First-principles data

At the GGA-PBEsol level, the (100) surface of PdCu5 in C2/m (6.3 Å film) shows an electron work function of 5.0 eV.
According to LDA, the (100) surface plane of C54 titanium digermanide (11.2 Å thick) has an electron work function of 4.3 eV.
According to r²SCAN, the (11-20) surface of WMoC2 in P-6m2 (8.7 Å film) has an electron work function of 4.5 eV.
According to BLYP, the (010) surface plane of zirconium diphosphide (ZrP₂) in Pnma (7.0 Å thick) has an electron work function of 3.8 eV.
According to r²SCAN, the (10-10) surface plane of Al₂Ru in P-3m1 (4.9 Å thick) has an electron work function of 4.5 eV.
According to GGA-PBE, the (110) surface plane of L10 GaMn (9.4 Å thick) has an electron work function of 4.4 eV.
At the GGA-PBEsol level, the (001) surface plane of hafnium digermanide (HfGe₂) in Cmcm (5.6 Å thick) shows an electron work function of 4.3 eV.
At the GGA-PBE level, the (111) surface plane of fcc rhodium metal (8.9 Å thick) shows an electron work function of 5.1 eV. Experiment gives it a work function of 5.46 eV (single crystal, (111) face, recommended value from a review of measurements).